## InMn2O10Si2Sm (C2)
hybrid DFT (HSE06) results
remark: 4f moments left out
max. atomic moment: 3.19 Bohr magnetons
saturation magnetization: 0.00 T
energy of the lowest non-ferromagnetic order relative to the ferromagnetic state: -14 meV per magnetic atom

## Cu2GeO5Pd (P2_1)
DFT (r2SCAN) results
max. atomic moment: 0.61 Bohr magnetons
saturation magnetization: 0.00 T
energy of the lowest non-ferromagnetic order relative to the ferromagnetic state: -32 meV per magnetic atom

## ZnPtO2 (P-6m2)
DFT (r2SCAN) results
remark: the magnetic order is undecided
max. atomic moment: 0.23 Bohr magnetons
saturation magnetization: 0.00 T
magnitude of the spin polarization at the Fermi level: 0.00 %
energy of the lowest non-ferromagnetic order relative to the ferromagnetic state: -4 meV per magnetic atom

## C10Mg9N20Tc (P-3m1)
DFT (r2SCAN) results
remark: the magnetic order is undecided
max. atomic moment: 0.78 Bohr magnetons
saturation magnetization: 0.03 T
magnitude of the spin polarization at the Fermi level: 100 %
energy of the lowest non-ferromagnetic order relative to the ferromagnetic state: 0.0 meV per magnetic atom

## CuMn2 (I4/mmm)
DFT (r2SCAN) results
max. atomic moment: 3.72 Bohr magnetons
saturation magnetization: 0.00 T
magnitude of the spin polarization at the Fermi level: 0.00 %
energy of the lowest non-ferromagnetic order relative to the ferromagnetic state: -328 meV per magnetic atom

## güggenite (Cu2MgO3)
r2SCAN+U results
max. atomic moment: 0.63 Bohr magnetons
saturation magnetization: 0.00 T
energy of the lowest non-ferromagnetic order relative to the ferromagnetic state: -85 meV per magnetic atom
experimental value: ordered moment 0.32 μB (for Cu, very low temperature)

## AlBFeO4 (Pnma)
r2SCAN+U results
max. atomic moment: 3.45 Bohr magnetons
saturation magnetization: 0.00 T
energy of the lowest non-ferromagnetic order relative to the ferromagnetic state: -11 meV per magnetic atom

## CrGe2V (C2/m)
DFT (r2SCAN) results
max. atomic moment: 2.94 Bohr magnetons
saturation magnetization: 0.00 T
magnitude of the spin polarization at the Fermi level: 0.00 %

## ZnV3O4 (Pm-3m)
hybrid DFT (HSE06) results
max. atomic moment: 2.21 Bohr magnetons
saturation magnetization: 0.00 T
energy of the lowest non-ferromagnetic order relative to the ferromagnetic state: -270 meV per magnetic atom

## delafossite CuFeO2 (R-3m)
r2SCAN+U results
max. atomic moment: 4.00 Bohr magnetons
saturation magnetization: 0.00 T
energy of the lowest non-ferromagnetic order relative to the ferromagnetic state: -10 meV per magnetic atom
experimental value: ordered moment 4.4 μB (for Fe, by neutron diffraction), saturation moment per atom 1.25 μB (delafossite, rhombohedral, powder, in a saturating field, 8 K, pulsed-field magnetization)

## Fe2GaSm6 (Immm)
DFT (r2SCAN) results
remark: 4f moments left out
max. atomic moment: 2.47 Bohr magnetons
saturation magnetization: 0.00 T
magnitude of the spin polarization at the Fermi level: 0.00 %
energy of the lowest non-ferromagnetic order relative to the ferromagnetic state: -22 meV per magnetic atom

## MoNi2O6 (P6_322)
r2SCAN+U results
max. atomic moment: 1.66 Bohr magnetons
saturation magnetization: 0.20 T
energy of the lowest non-ferromagnetic order relative to the ferromagnetic state: 216 meV per magnetic atom